How well do first-principles methods describe RbICl2 (Pnma)?

Formation energy. Calculations give -1.333 eV/atom with r2SCAN+rVV10. Experiment gives -491.3 kJ/mol, or -1.273 eV/atom (formation enthalpy, powder, reaction calorimetry with aqueous silver nitrate).